First-principles data

Formula & Space group & Case & Functional & Remark & Result & expt. \\
\hline
B2NP & C2/m, No. 12 & - & r2SCAN+rVV10 & - & theoretical band gap 0.66 eV & - \\
Y3InGa2N6 & P3m1, No. 156 & - & optB88-vdW & doubtful: it includes the strain energy of another functional's geometry & formation energy -1.12 eV per atom & - \\
In5GaSb6 & C2/m, No. 12 & [010]–[001] shear strain: +2.4% & r2SCAN & - & mean distance to the nearest neighbour 2.962 Å; shortest distance from In to its first shell of neighbours 2.993 Å; longest distance from In to its first shell of neighbours 3.098 Å & - \\
W3MoS8 & P-6m2, No. 187 & under an applied pressure of 1.5 GPa & GFN1-xTB (tight binding) & - & volume 16.7 Å³ per atom & - \\
Ca2WTeO8 & I-4 & -3% biaxial strain in the (100) plane, other dimensions held & PBEsol & doubtful & hole mass (harmonic mean over directions) 2.637 m_e & - \\
HfZrN & Cmmm & - & TPSS & - & density of states within about 0.2 eV of the Fermi level 0.447 states/eV per atom & - \\
defect chalcopyrite CdGa2S4 & I-4, No. 82 & ε = +3% along [100], all other strain components zero & HSE06@PBE & - & theoretical smallest direct gap 3.051 eV & unstrained CdGa2S4 (thiogallate, I-4): smallest direct gap 3.25 eV (300 K, forbidden transition, optical) \\
YCl & - & isolated sheet, in-plane εxx = εyy = +1.2% & PBEsol+SOC & - & work function 4.67 eV & - \\
Pb2FeNbO6 & P4/mmm, No. 123 & - & PBE & - & magnetic moment 0.42 μB per atom & - \\
ilmenite NaSbO3 & - & (0001)-plane biaxial strain: +2.4% & PBE & - & lowest optical phonon at the zone centre (negative if imaginary) 142.6 cm⁻¹; mean electronic relative permittivity 3.433; long-wavelength refractive index (mean over directions) 1.853; birefringence (extraordinary less ordinary index) -0.274 & unstrained NaSbO3 (R-3): refractive index 1.75 (powder, commercial grade, about 95% pure), size of the birefringence 0.21 (at 589 nm, optically negative, rotary compensator) \\
NbW2Mo & Cmm2, No. 35 & ε_biax = -3% in the (010) plane, all other strains zero & MS2 & - & density of states within about 0.2 eV of the Fermi level 0.397 states/eV per atom; mean Fermi velocity 8.024 10⁵ m/s & - \\
TiWO4 & I-4m2, No. 119 & (001)-plane biaxial strain: -1.5% & r2SCAN & - & theoretical band gap 0.00 eV & - \\
Ni3Ag2Cu & P3m1, No. 156 & - & PET-OMat-S (machine-learned potential) & - & elastic constant C44 36.73 GPa; Poisson's ratio (Hill average) 0.351; longitudinal speed of sound in a polycrystal 4.606 km/s; transverse speed of sound in a polycrystal 2.205 km/s; elastic Debye temperature 311.1 K & - \\
AlB7N8 & Amm2 & - & LDA & - & electron effective mass 0.58 electron masses & - \\
MoCoSi & F-43m, No. 216 & - & MS2 & - & magnetic moment 0.28 μB per atom & - \\
GePbC2 & P-6m2, No. 187 & - & LDA & - & theoretical smallest direct gap 0.614 eV & - \\